First-principles data

Compound; Symmetry; Case; measured; Functional; Remark; Result
γ-germanium(IV) nitride; -; substitutional In impurity at the Ge site (4-fold site), site fraction 1/12; -; PBEsol; doubtful: it includes the strain energy of another functional's geometry; substitution energy 2.13 eV
GaScN2; P-4m2; neutral H interstitial, 32-atom cell; -; r2SCAN; -; "computed widest gap near the Fermi level 2.305 eV; computed gap between filled and empty levels 0.000 eV"
hafnium nitride chloride; R3̄m, #166; substitutional C impurity at the N site, at a (0001) biaxial strain of +1.6% (ordered structure's axes), site fraction 1/8; -; PBE+D3(BJ); -; "net spin moment of the cell 1 μB; largest spin moment on one atom 0.364 μB"
Ti₄Nb₂C₃N₃; Pm, #6; -; -; PBE; -; density of states within about 0.4 eV of the Fermi level 0.335 states/eV per atom
α-quartz-type beryllium fluoride (0001); -; t_film = 7.0 Å; -; PBE+D3; -; ionization potential 9.72 eV
ordered NbAs₁.₅P₀.₅ (010); Cm, #8; t_film = 8.3 Å; -; HSE06; doubtful; work function 4.59 eV
B₂NP (112̄0); R3m, #160; t_film = 5.8 Å; -; HSE06; -; computed band gap 2.08 eV
Fe3Ni2; P4/mmm; Co substituting for Ni (site 2 of 2), 12.5% Co; -; PBE; -; "lattice constant a 2.506 Å; lattice constant c 18.17 Å; mean distance from the doped site to its 12 nearest neighbours 2.508 Å; change in volume per atom 0.040 %"
YVRu₂ (110); P4/mmm, #123; t_film = 4.4 Å; -; SevenNet-0 (machine-learned potential); -; surface energy 1.20 J/m²
InGa₂As₃; Cmc2₁, #36; -; -; PBE; -; volume 25.6 Å³ per atom
Sr2TiNbO6; P4/mmm; -; -; r2SCAN; -; density of states within about 0.4 eV of the Fermi level 0.217 states/eV per atom
TiPtSi₂; -; slab model of the (010) surface, approximately 9 Å thick, indexed in the unit cell of the ordered structure; -; r2SCAN; -; computed band gap 0.00 eV
LaY (112̄0); P3m1, #156; t_film = 7.4 Å; -; vdW-DF2; -; density of states within about 0.2 eV of the Fermi level 1.801 states/eV per atom
rhombohedral germanium monoselenide; R3m, #160; two-dimensional (2D) nanosheet, number of layers: 2; GeSe (Pnma): electron affinity = 4.27 eV (ionisation energy less the band gap); rSCAN; doubtful; electron affinity 3.50 eV
Ga2Ge2O7; C2/c; (001) surface, 4.6 Å film; -; LDA; -; ionization potential 7.08 eV
Nb₃CN₂; P6̄m2, #187; neutral C-on-N antisite defect, 24-site supercell, all Δμ = 0 relative to the elemental phases; -; PET-OMat-S (machine-learned potential); -; defect formation energy 1.92 eV
Nb₃WSi₈ (010); Immm, #71; t_film = 12.2 Å; -; r2SCAN+SOC; -; density of states within about 0.2 eV of the Fermi level 0.375 states/eV per atom
Au3In; Pmmn; -; -; PBE; doubtful: it includes the strain energy of another functional's geometry; energy of formation -0.11 eV per atom
zinc metasilicate; Imm2, #44; substitutional P impurity at the O site (site 3 of 4), site fraction 1/30; -; BLYP; -; "net spin moment of the cell 1 μB; largest spin moment on one atom 0.502 μB"
rock-salt NbC; Fm-3m; -; formation enthalpy = -138.9 kJ/mol (298 K); r2SCAN; doubtful: it includes the strain energy of another functional's geometry; energy of formation -0.70 eV per atom
r-BN; R3m; sheet, 5 layers; BN (cubic, F-43m): electron affinity = -0.3 eV; MS2; doubtful; electron affinity 1.10 eV
Li₂Zn₂PAs; R3m, #160; substitutional S impurity at the P site, in-plane biaxial strain of +1.2%, (0001) orientation (pseudocubic {111}), 1-in-4 substitution; -; r2SCAN; doubtful: it includes the strain energy of another functional's geometry; substitution energy 0.24 eV
NbWS₄; Pm, #6; two-dimensional (2D) nanosheet, 1 ML; -; PBE+D3(BJ); -; "mean distance to the nearest neighbour 2.431 Å; height between the outermost atoms 3.172 Å; lattice constant a 3.233 Å; lattice constant b 11.24 Å"
wurtzite CdS; P63mc; -; volume = 25.12 Å³/atom (diffraction); LDA; -; volume 24.4 Å³ per atom
silver copper sulfide; Cmcm, #63; -; volume = 18.00 Å³/atom (diffraction); r2SCAN; -; volume 18.3 Å³ per atom
BaSrSbVO₆; Pm, #6; -; -; PBE; doubtful: it includes the strain energy of another functional's geometry; energy of mixing from Ba2SbVO6 and Sr2SbVO6 in the Pm structure 3.636 meV/atom
ordered Sb₂S₁.₅Se₁.₅; Pmn2₁, #31; two-dimensional (2D) nanosheet, 1 ML; -; PBE+D3(BJ); -; mean electron mass 0.21 electron masses
ZnAl₂; P3̄m1, #164; substitutional Mg impurity at the Zn site, in-plane biaxial strain of -3%, (0001) orientation (pseudocubic {111}), 1-in-9 substitution; -; LAK; doubtful: it includes the strain energy of another functional's geometry; substitution energy -0.02 eV
InGa2SbAs2; P3m1; (11-20) surface, 8.4 Å film; -; LDA; -; ionization potential 4.95 eV
NbSiC2; P63mc; -; -; LDA; -; density of states within about 0.2 eV of the Fermi level 0.418 states/eV per atom
RuNiSi₂; -; slab model of the (110) surface, around 8 angstroms thick, outermost ruthenium swapped out for cobalt; -; PBE; -; density of states within about 0.2 eV of the Fermi level 0.508 states/eV per atom
Mg₃Ni₃As₄; R3m, #160; -; -; PBEsol; -; density of states within about 0.4 eV of the Fermi level 0.435 states/eV per atom